We ran MACE-MPA-0 (machine-learned potential) on Zn2SnGeO6 (R3) (+1.5% biaxial strain in the (0001) plane) and found that its volume is 11 Å³ per atom.

Measurements on SiC (P63mc) at ambient pressure find a volume of 10.34 Å³/atom (diffraction). We ran SevenNet-0 (machine-learned potential) on 2H-SiC (P63mc) (at 15 GPa) and found that its volume is 10 Å³ per atom.